DFT results

* KLaTi2O6 (space group P4/mmm, no. 123): PBEsol computed band gap 1.78 eV
* tetragonal BiOBr (space group P4/nmm, no. 129): GW (G₀W₀@PBE) computed band gap 3.07 eV; vs lab value: optical gap = 2.63 eV (powder, undoped solvothermal microspheres)
* ordered Ba0.5Sr0.5Al4 (space group Cmmm, no. 65), +1.6% uniaxial strain along [100]: HSE06 computed band gap 0.00 eV
* HfO2 (space group P42/nmc, no. 137), +1.5% uniaxial strain along [001]: GW (G₀W₀@PBE) computed band gap 6.34 eV; vs lab value: HfO2 (phase not stated): band gap = 6.0 eV (gate dielectric)
* Co (space group I-43m, no. 217): r2SCAN computed band gap 0.00 eV; vs lab value: Co (P63/mmc): band gap = 0 eV (a metal, no gap)
* GdFeO3-type BaZrS3, -4.5% biaxial strain in the (010) plane: LDA computed band gap 0.41 eV; vs lab value: unstrained BaZrS3 (distorted perovskite, Pnma): band gap = 1.7 eV (powder, photoluminescence and diffuse reflectance)
* Fe2PAsSe6 (space group Cm, no. 8): rev-vdW-DF2 computed band gap 0.00 eV
* ordered Ge0.25Si0.75O2 (space group C2/m, no. 12), -1% uniaxial strain along [001]: HSE06@PBE computed band gap 6.26 eV